First-principles data

According to r2SCAN+rVV10, Mo(OH)3 in P-1 has a V/N of 8.2 Å³ per atom.
At the r2SCAN+rVV10 level, Bi4GeTe7 in P-3m1 shows a V/N of 33.5 Å³ per atom.
At the r²SCAN level, GdCr2Si2 (gadolinium chromium silicide) in I4/mmm shows a V/N of 17.2 Å³ per atom.
At the r²SCAN level, YbCrAs (ytterbium chromium arsenide) in P4/nmm shows a V/N of 19.9 Å³ per atom.
According to PBE, BaTaNbO6 (barium tantalum niobium oxide) in P312 has a V/N of 16.0 Å³ per atom.
Experimentally, CuAlS2 (I-42d) has a volume of 18.38 Å³/atom (diffraction). At the PBE level, chalcopyrite copper aluminium disulphide in I-42d shows a V/N of 18.8 Å³ per atom.
According to r²SCAN, LiLaSb (lithium lanthanum antimonide) in F-43m has a V/N of 25.9 Å³ per atom.
According to r²SCAN, KCu3O4 in P4/mmm has a V/N of 14.4 Å³ per atom.
According to r2SCAN+U, Li3Ni4O8 (lithium nickel oxide) in R-3 has a V/N of 8.9 Å³ per atom.
Experiment gives Li2BeSiO4 (Pc) a volume of 8.88 Å³/atom (diffraction). According to r²SCAN, lithium beryllium silicate (Li2BeSiO4) in I-42m has a V/N of 8.6 Å³ per atom.
At the HSEsol level, LiCuS (lithium copper sulfide) in P4/nmm shows a V/N of 13.7 Å³ per atom.
At the r2SCAN+U+rVV10 level, Li5MnCl7 in P2/m shows a V/N of 18.7 Å³ per atom.
At the PBE level, sodium cyanate (NaOCN) in P212121 shows a V/N of 17.3 Å³ per atom.
According to r²SCAN, intermetallic Y2Os3Al in P63/mmc has a V/N of 18.1 Å³ per atom.
When Na2O2 (P-62m) is measured, the volume is 12.48 Å³/atom (diffraction). According to r²SCAN, Na2O2 in Pnma has a V/N of 12.2 Å³ per atom.
Experimentally, PdH (Fm-3m) has a volume of 8.52 Å³/atom (diffraction). According to PBEsol, zinc blende palladium monohydride has a V/N of 9.1 Å³ per atom.
At the r²SCAN level, intermetallic ZrRuAl in Cmcm shows a V/N of 16.6 Å³ per atom.
At the r²SCAN level, KTlBr2 (potassium thallium bromide) in P4/mmm shows a V/N of 36.7 Å³ per atom.
At the r²SCAN level, CsKCo2O4 (cesium potassium cobalt oxide) in P1 shows a V/N of 16.6 Å³ per atom.
At the PBEsol level, intermetallic LuPtSn in P-62m shows a V/N of 20.4 Å³ per atom.
Experimentally, K3BeF5 (P4/ncc) has a volume of 15.38 Å³/atom (diffraction). At the r2SCAN+rVV10 level, K3BeF5 (potassium beryllium fluoride) in I4/mcm shows a V/N of 14.6 Å³ per atom.
According to r2SCAN+rVV10, NaAg2SbS3 in Cc has a V/N of 23.1 Å³ per atom.
At the r²SCAN level, RbTaTe3 (rubidium tantalum telluride) in C2221 shows a V/N of 35.5 Å³ per atom.
Measurements on YOF (R-3m) find a volume of 13.10 Å³/atom (diffraction). At the HSE06 level, yttrium oxide fluoride (YOF) in Pca21 shows a V/N of 13.8 Å³ per atom.
At the r²SCAN level, Rh2NbSb (rhodium niobium antimonide) in I4/mmm shows a V/N of 16.2 Å³ per atom.
At the r²SCAN level, Ba5Sr2Pd in I4/m shows a V/N of 52.9 Å³ per atom.
According to PBE, CsNbBr3 (cesium niobium bromide) in P63/mmc has a V/N of 33.7 Å³ per atom.
According to r²SCAN, PbHfF7 (lead hafnium fluoride) in Pm has a V/N of 16.3 Å³ per atom.
At the r²SCAN level, Tl2Ra2O5 (thallium radium oxide) in Cc shows a V/N of 19.2 Å³ per atom.
According to r2SCAN+rVV10, Cs4Ti2Si2S11 in P1 (no spin) has a V/N of 30.0 Å³ per atom.
According to PBE, SrMg(SO4)2 in C2/m has a V/N of 13.7 Å³ per atom.
According to r2SCAN+rVV10, caesium selenite (Cs2SeO3) in P-3m1 has a V/N of 24.3 Å³ per atom.